First-principles data

AM05 predicts that PbRb2O3 (#63) has a V/N of 21 Å^3/atom. Measurements on PbRb2O3 (Cmc21) find a volume of 20.34 Å³/atom (diffraction).
DFT (PBE) predicts that Ti2NbTa3C6 (#5) (pressurized to 5 GPa) has a V/N of 11 Å^3/atom.
MACE-MPA-0 (machine-learned potential) predicts that HgTe (P6422) has a V/N of 32 Å^3/atom. Experimentally, HgTe (F-43m) has a volume of 34.01 Å³/atom (diffraction).
SevenNet-0 (machine-learned potential) gives TiNbMo2 (Imm2) a V/N of 17 Å^3/atom.
DFT (PBE) predicts that RbCsGe2Cl6 (#6) (uniaxial strain ε = +1.6% along [100]) has a V/N of 36 Å^3/atom.
DFT (PBEsol) gives IrCS4 (#14) (uniaxial strain ε = -1.5% along [100]) a V/N of 17 Å^3/atom.
PBE+D3(BJ) gives WSTe (#187) a V/N of 21 Å^3/atom.
DFT (PBEsol) gives Li2CO3 (lithium carbonate) (#12) a V/N of 9 Å^3/atom. As measured, Li2CO3 (C2/c) has a volume of 9.74 Å³/atom (diffraction).